Measurements on TiSe2 (P-3m1) find a volume of 21.80 Å³/atom (diffraction). At the DFT-LDA level, 1T-TiSe2 (P-3m1) shows a volume per atom of 20.1 Å^3/atom. At the GGA-PBE level, orthorhombic LaPb2NbO6 (Amm2) (-0.75% equibiaxial strain in (001)) shows a volume per atom of 18.6 Å^3/atom.